Simulation summary

Formula & Symmetry & System & experimental value & Theory & Remark & Result \\
\hline
SiH$_3$ overlayer on tetragonal MoSi$_2$(112) with Si termination & - & 1.24 nm² of surface per periodic cell & - & optB88-vdW//rev-vdW-DF2 & not checked against measurements; the surface itself rearranges & mean formation energy per adsorbate at 8.1 per nm², against SiH$_4$(g) and H$_2$(g) -0.30 eV \\
amorphous HfO$_2$ film surface with an areal OH density of 6.7/nm² & - & reaction [C4H9S]* + MoO2Cl2 → Cl* + [C4H9S]MoO2Cl at a full inhibitor layer of butanethiol (bound by BuSH + OH* → C4H9S* + H2O; 3.3 per nm²), less one molecule per cell,, 1.19 nm² surface unit cell, gas-phase pressure of 10 Pa & - & transition-state theory on HSE06-D3(BJ)//r²SCAN+rVV10 & not checked against measurements; from a constrained structure, not a true saddle; one patch of a glass that a learned potential made; the constraint may raise the top; with estimated vibrations & log10 of the net rate per site in s⁻¹ at 250 °C, ignoring competing reactions 3.3; log10 of the net rate per site in s⁻¹ at 400 °C, ignoring competing reactions 3.7; log10 of the net rate per site in s⁻¹ at 550 °C, ignoring competing reactions 3.8 \\
the hcp Ru(0001) / L10 TiAl(101) junction & - & listed from the bottom up, matched at 4:2 surface cells, strained by up to 2.7%, close-packed rows parallel & - & r²SCAN + Landauer transport & this method missed its lab check on sharp joins of pure metals; an idealized interface; may not be converged; its magnetic state is unsure & specific resistance for spin-up electrons 2.52 fΩ m²; spin-down channel area-specific resistance 2.56 fΩ m² \\
bare Ru(0001) & - & reaction Hf(NMe2)4 → C8H23HfN4* + H* (by C-H scission; Hf(NMe2)4 = tetrakis(dimethylamido)hafnium) at a full inhibitor layer of (dimethylamino)trimethylsilane (bound by SiMe3(NMe2) → SiC5H14N* + ½ H2; 1.9 per nm²), less one molecule per cell,, 1.57 nm² cell, gas at 10 Pa & - & transition-state theory on optB88-vdW//r²SCAN+rVV10 & not checked against measurements; an unconfirmed saddle; the inhibitors move aside, over an unknown barrier; with estimated vibrations & log10 of the net rate per site in s⁻¹ at 150 °C, ignoring competing reactions 4.1; log10 of the net rate per site in s⁻¹ at 250 °C, ignoring competing reactions 4.1; log10 of the net rate per site in s⁻¹ at 350 °C, ignoring competing reactions 4.0 \\
InGaZnO$_4$ in a low-density amorphous state at 4.75 g/cm³ & - & In atom (bonded to 5 O at 2.04 to 2.28 Å), defect-free, melt-quenched sample 2 & - & LAK on r²SCAN geometries & such values missed their lab check, which had only other elements; a learned potential made the glass & quadrupole coupling constant C_Q of ¹¹⁵In -315 MHz \\
beta-silicon nitride & - & C at an interstitial site, at the energy minimum of the migration path & - & HSE06 hybrid DFT & not checked against measurements & lowest principal value of the force dipole tensor at defect charge q = -2, Fermi level at the top of the valence band (positive when it dilates the crystal) -4.6 eV; middle of the three eigenvalues of the elastic dipole P, charge state q = -2, Fermi level pinned at the VBM, P > 0 for expansion 23.2 eV; maximum eigenvalue of the elastic dipole tensor P$_{ij}$ for q = -2 and E$_F$ = E$_{VBM}$ (positive = expansive) 25.7 eV \\
EtCp adsorbed on Mo(110) & - & - & - & RPBE//rev-vdW-DF2 & the same calculation in rev-vdW-DF2 missed its lab check & E$_{form}$ using CH$_4$ gas and H$_2$ gas as references 6.90 eV \\
a-SiO$_2$ with 4.1 surface OH sites per nm² & - & etch step (*O)SiF3 + HCOOH(g) → *OH + SiF3(OCHO)(g) (HCOOH breaking the last Si-O back bond; once the site has reacted with 2 HF), initial d(Si-F) = 1.56, 1.57, 1.57 Å and d(Si-O) = 1.60 Å at the reacting Si, 1.60 Å bond broken, cell area 1.45 nm² & - & RPBE//r²SCAN+rVV10 & r2SCAN+rVV10 missed its lab check on barriers; a higher saddle may lie on the way; one patch of a glass that a learned potential made; one site of one small amorphous model; the saddle covers only a later part of the step; the saddle covers only part of the step; the surface is metastable, as it has a lower form & E(TS) − E(adsorbed products) 0.26 eV \\
a 5-atom Cu cluster on TiN(111), with a full layer of O in the places of the next N, and H on one O in three & - & lowest form found, unreacted with the surface & - & r²SCAN+rVV10 & this method missed its lab check; the intact adatom is only metastable; an idealized termination & cluster binding energy per atom vs. separated adatoms on the surface (positive = bound) 1.32 eV; energy to remove one atom from the cluster as an isolated adatom 1.98 eV \\
Sn(NMe2)4 adsorbed on Si(110), with one H on each top Si atom & - & non-dissociative adsorption, θ = 0.80 nm⁻² & - & HSE06-D3//r²SCAN+rVV10 & not checked against measurements & adsorption energy E$_{ads}$ (negative = exothermic) -0.69 eV \\
4-layer stack of H-MoTe2 in AbA CaC AbA BaB stacking & - & stacking notation starts at the bottom, capitals mark anions & - & rev-vdW-DF2 & not checked against measurements & in-plane lattice constant held at the single-layer value 3.523 Å; interlayer binding energy per unit area per interface 23.20 meV/Å^2; potential step (top vacuum minus bottom vacuum) -0.3 mV; 2D electric polarization along the upward surface normal -0.003 pC/m \\
gas-phase ion-pair formation e⁻ + Si(NMe2) → Si⁺ + NMe2⁻ + e⁻ & - & - & - & r²SCAN-D4//ωB97X-D3(BJ) & not checked against measurements & 0 K thermochemical limit for the reaction 11.69 eV \\
B-substituted wurtzite Al$_{0.67}$Sc$_{0.33}$N (8.33% cation-site substitution) & - & (0001) film, 0% biaxial strain, Al$_{28}$Sc$_{16}$B$_4$N$_{48}$ SQS cell, homogeneous polarization switching via the h-BN-like structure & - & r²SCAN+rVV10 & - & volume per cation site (TS) 20.52 Å³; c/a (TS) 1.386; calculated electronic band gap (at the transition state) 1.83 eV \\
gas-phase reaction Lu(NEtMe)3 → Lu(NEtMe)2 + NEtMe & - & - & - & a collision-limit estimate on ωB97M-V//PBE0-D3(BJ) & not checked against measurements & log10(k∞,max/s⁻¹) at 200 °C -18.1; log10(k∞,max/s⁻¹) at 300 °C -11.3; log10(k∞,max/s⁻¹) at 400 °C -6.5 \\
the gas-phase reaction Al(dmamp)3 → Al(dmamp)2 + dmamp & - & dmamp: 1-dimethylamino-2-methyl-2-propoxo & - & a collision-limit estimate on ωB97M-V//PBE0-D3(BJ) & not checked against measurements & log10(k∞,max/s⁻¹) at 200 °C -36.5; log10(k∞,max/s⁻¹) at 300 °C -26.3; log10(k∞,max/s⁻¹) at 400 °C -19.2 \\
the gas-phase dissociative ionization e⁻ + RhCp(CO)(NMe3) → RhCp(CO) + NMe3⁺ + 2 e⁻ & - & - & - & B2GP-PLYP-D3(BJ)//ωB97X-D3(BJ) & not checked against measurements; a ground state's spin is unsure & 0 K thermochemical limit for the reaction 9.29 eV \\
the gas-phase ligand exchange TaI5 + Al(C2H5)3 → Ta(C2H5)I4 + Al(C2H5)2I & - & - & - & PBE0-D3(BJ)//ωB97X-D3(BJ) & not checked against measurements & enthalpy change from reactants to products at 298 K -49.1 kJ mol⁻¹ \\
SiH$_2$I$_2$* dissociation into SiH$_2$I* and I* on the Si-terminated C49-TiSi$_2$(021) surface (a < c < b) & - & - & - & harmonic transition-state theory on RPBE//rev-vdW-DF2 & it probably has a faster way to split; the saddle is mainly another motion than the bond's breaking; further bonds break past the saddle & log10 of the reverse rate constant in s⁻¹ at 300 °C, per site at unit coverages 0.2; log10 of the reactive sticking probability at 300 °C -9.3 \\
antipolar orthorhombic (Pbca) HfO2 with Ba on 3.12% of the cation sites and compensating vacancies on 1.56% of the O sites & - & clamped to the polar phase's (111) plane at +2% biaxial strain, in its own lowest orientation, one quasi-random Hf31BaO63 cell & - & DFT-LDA & not checked against measurements & shortest pseudocubic lattice parameter 5.016 Å; intermediate edge length of the pseudocubic cell 5.068 Å; long-axis lattice parameter of the pseudocubic cell 5.243 Å \\
bare W(110) & - & Si2Cl6 adsorbed, 1.13 nm² cell & - & r²SCAN+rVV10 & a lower, reacted state exists & ΔE$_{ads}$ for the molecularly adsorbed state (negative = stable) -0.87 eV \\
gaseous WHF5⁺ & - & doublet, rearranged, cation of: pentafluorohydridotungsten & - & ωB97X-D3(BJ) & - & zero-point energy E$_{ZP}$ 0.577 eV; minimum harmonic frequency ω$_{min}$ 109 cm⁻¹; highest harmonic frequency ω$_{max}$ 3868 cm⁻¹ \\
gaseous CrO2 & - & name: chromium dioxide & - & CCSD(T)//ωB97X-D3(BJ) & not checked against measurements; spin-contaminated & vertical electron detachment energy of the anion 2.49 eV \\
Ga$_2$O$_3$ in the amorphous phase & - & Ga atom (bonded to 4 O and 1 H; to 5 O without the defect; 1.92 Å from the defect) at an O vacancy holding two H (charge +2; as one H on metal and a hydroxyl; the missing O was bonded to 3 Ga; nearest metals Ga at 1.8 Å, Ga at 1.9 Å, Ga at 2.2 Å, Ga at 2.8 Å and Ga at 2.9 Å) & - & HSE06 on r²SCAN geometries & such values missed their lab check; a learned potential made the glass & ⁷¹Ga C_Q 8.7 MHz \\
interstitial H at the interfaces of SiO$_2$ on both polar surfaces of GaN & - & 0.1 Å into the amorphous SiO2 from interface 2, the N face, (000-1), of GaN against SiO2, bonded to 1 N at charge +1, bonded to 1 Si at charge -1, Fermi level at the VBM of GaN, against H2 molecules & - & HISS & one site in one model; the H stays a proton, with its electrons on the stack's own atoms; not checked against measurements & E$_{form}$(q = 0) 1.28 eV \\
carbon & Fd-3m, #227 & under equibiaxial tensile strain in the (111) plane, relaxed along the normal & - & RPBE & not checked against measurements & biaxial σ$_{ideal}$ (true stress, first peak) 89.9 GPa; in-plane equibiaxial strain ΔL/L$_0$ at the stress peak 20 % \\
ZrSn$_2$ & Fddd, #70 & structure optimized with r2SCAN, axes chosen so that c > b > a & - & r2SCAN meta-GGA & - & ρ₀λ product along a (constant mean free path approximation) 16.1 ×10⁻¹⁶ Ω m²; ρ₀λ product along b (constant mean free path approximation) 18.8 ×10⁻¹⁶ Ω m²; (ρ₀λ)_c, constant mean free path 19.6 ×10⁻¹⁶ Ω m²; resistivity × mean free path (constant MFP, based on direction-averaged conductivity) 18.0 ×10⁻¹⁶ Ω m² \\
F adatom defect in free-standing monolayer MoS$_2$ (2H phase) & - & - & - & HSE06 hybrid DFT & - & stable charge state at midgap Fermi level 0.00 e; highest accessible stable charge state q 1 e; smallest stable q (signed) -1 e \\
the reaction CH3C* → CH2C* + H* on Pt(111) & - & - & - & rev-vdW-DF2 & this method missed its lab check & activation energy from the adsorbed reactant 1.11 eV \\
amorphous ternary oxide containing indium and gallium in a mole ratio of 1 to 1 & - & In atom (bonded to 5 O at 2.05 to 2.25 Å), defect-free, melt-quenched sample 1 & - & r²SCAN with semicore states & such values missed their lab check, which had only other elements; a learned potential made the glass & quadrupole coupling constant C_Q of ¹¹⁵In 360 MHz \\
gaseous CH3C(CH2)NC(CH3)NCCH2 & - & 10 Pa mixed with 100 Pa of N$_2$ & - & unimolecular rate theory on ωB97M-V//PBE0-D3(BJ) & this method missed its lab check on main-group rates; faster routes may be missing & log10 of an upper bound on the summed rates of all one-step unimolecular decomposition channels in s⁻¹ at 100 °C -14.1; log10 of an upper bound on the summed rates of all one-step unimolecular decomposition channels in s⁻¹ at 200 °C -6.9; log10 of an upper bound on the summed rates of all one-step unimolecular decomposition channels in s⁻¹ at 300 °C -2.3; log10 of an upper bound on the summed rates of all one-step unimolecular decomposition channels in s⁻¹ at 400 °C 1.0; T(k$_{tot}$,upper = 0.01 s⁻¹) for one-step unimolecular decomposition 305 °C \\
the gas-phase dissociative electron attachment e⁻ + GeBr2I → GeBrI + Br⁻ & - & - & - & CCSD(T)//ωB97X-D3(BJ) & not checked against measurements & 0 K thermochemical limit for the reaction -1.74 eV \\
Ti$_3$Pt$_5$ & Ibam, #72 & lattice constants a < c < b & a = 5.441, b = 10.953, c = 8.169 Å (diffraction, on the paper's own axes) & r2SCAN meta-GGA & - & cell parameter a 5.450 Å; length of lattice vector b 10.984 Å; c 8.223 Å \\